According to DFT (r2SCAN), monoclinic CoRuP2 in P21/m, no. 11 (+1% uniaxial strain along [010]) has a mean atomic volume of 13 Å³ per atom.
At the MACE-MPA-0 (machine-learned potential) level, Sr4PdAu3 in Pmm2 (-0.75% uniaxial strain along [001]) shows a mean atomic volume of 30 Å³ per atom.
At the DFT-PBEsol level, L12 Ni3Sn in Pm-3m shows a mean atomic volume of 12 Å³ per atom. Experiment gives it a volume of 13.03 Å³/atom (diffraction).
According to hybrid DFT (HSE06), orthorhombic RuAgPtNiAl4 in Pmmm, no. 47 has a mean atomic volume of 14 Å³ per atom.
At the DFT-PBEsol level, InB5P3As3 in Cm shows a mean atomic volume of 14 Å³ per atom.
According to MACE-MPA-0 (machine-learned potential), rhombohedral ZnHfO3 in R-3, no. 148 has a mean atomic volume of 12 Å³ per atom.
According to r²SCAN+rVV10, orthorhombic C2Cl2FNS in P212121, no. 19 (+1.2% biaxial strain in the (001) plane) has a mean atomic volume of 19 Å³ per atom. Measurements on unstrained C2Cl2FNS (P212121) find a volume of 20.56 Å³/atom (193 K, diffraction).
At the DFT-PBEsol level, Ru3Al2B2 in Cmmm shows a mean atomic volume of 11 Å³ per atom.
According to DFT (r2SCAN), tetragonal Sn2TiO4 in P42/mbc, no. 135 has a mean atomic volume of 15 Å³ per atom.
According to r²SCAN+SOC, tetragonal NbW2Al in I4/mmm, no. 139 has a mean atomic volume of 16 Å³ per atom.
At the r²SCAN+rVV10 level, Nb2Sn3Se10 in C2/m shows a mean atomic volume of 26 Å³ per atom.
At the DFT-PBEsol level, Cu2CdHfSe4 in Fmm2 shows a mean atomic volume of 24 Å³ per atom.
At the DFT-PBEsol level, rhombohedral TiCrC in R3m, no. 160 shows a mean atomic volume of 11 Å³ per atom.
At the GFN1-xTB (tight binding) level, tetragonal WCo3Si5 in I-4m2, no. 119 (-0.8% biaxial strain in the (001) plane) shows a mean atomic volume of 14 Å³ per atom.
At the PET-OMat-S (machine-learned potential) level, rutile MoO2 in P42/mnm shows a mean atomic volume of 12 Å³ per atom. In the lab, it shows a volume of 11.02 Å³/atom (diffraction).
According to r²SCAN+rVV10, orthorhombic C2N2Se in Cmce, no. 64 (at 2 GPa) has a mean atomic volume of 18 Å³ per atom. Experiment gives C2N2Se (Pbca) at ambient pressure a volume of 20.38 Å³/atom (diffraction).
At the DFT (r2SCAN) level, tetragonal ordered Mo3Sn0.5Si0.5 in P4/mmm, no. 123 shows a mean atomic volume of 16 Å³ per atom.
At the B3LYP level, zinc-blende ZnPo shows a mean atomic volume of 34 Å³ per atom. Experimentally, it has a volume of 31.39 Å³/atom (diffraction).
According to LDA+U, rhombohedral ScCr2AlO6 in R3, no. 146 has a mean atomic volume of 10 Å³ per atom.
According to DFT (r2SCAN), Ta2SnO6 in C2/c (-4.5% biaxial strain in the (010) plane) has a mean atomic volume of 12 Å³ per atom. Experimentally, unstrained Ta2SnO6 (Cc) has a volume of 12.85 Å³/atom (diffraction).
At the SevenNet-l3i5 (machine-learned potential) level, orthorhombic Ba2IrCuCd4 in Amm2, no. 38 shows a mean atomic volume of 27 Å³ per atom.
According to hybrid DFT (HSE06), hexagonal ordered Mg0.875Zn0.125 in P-6m2, no. 187 (-0.5% uniaxial strain along [1-100]) has a mean atomic volume of 22 Å³ per atom.
According to DFT (r2SCAN), monoclinic SrPb5Te6 in C2/m, no. 12 has a mean atomic volume of 35 Å³ per atom.
According to PET-OMAD-S (machine-learned potential), orthorhombic Sc2Te3 in Fddd, no. 70 (at 2 GPa) has a mean atomic volume of 27 Å³ per atom. As measured, Sc2Te3 (Fddd) at ambient pressure has a volume of 29.41 Å³/atom (298 K, diffraction).
According to hybrid DFT (HSE06), Mg2Mn2S3Se in R3m (remark: not the ground state) has a mean atomic volume of 24 Å³ per atom.
According to DFT-PBEsol, cubic NbOs3 in Pm-3m, no. 221 has a mean atomic volume of 15 Å³ per atom.
According to MACE-MPA-0+D3(BJ) (machine-learned potential), rhombohedral Sb2Se2Te in R-3m, no. 166 (-2% uniaxial strain along [11-20]) has a mean atomic volume of 28 Å³ per atom. In the lab, unstrained Sb2Se2Te (R3m) shows a volume of 28.79 Å³/atom (diffraction).
At the MS-B86bl level, hexagonal Ir2Al3 in P63/mmc, no. 194 (at 6 GPa) shows a mean atomic volume of 16 Å³ per atom.
According to DFT (r2SCAN), orthorhombic HfSn2SiO8 in Immm, no. 71 has a mean atomic volume of 11 Å³ per atom.
At the DFT (LDA) level, tetragonal PtPd2Cu in P4/mmm, no. 123 shows a mean atomic volume of 14 Å³ per atom.
At the DFT (r2SCAN) level, tetragonal In4Al2Sb3As3 in P-4m2, no. 115 (-1.2% biaxial strain in the (001) plane) shows a mean atomic volume of 29 Å³ per atom.
At the revTPSS level, rhombohedral ordered Ga0.5Al0.5Sb in R3m, no. 160 shows a mean atomic volume of 29 Å³ per atom.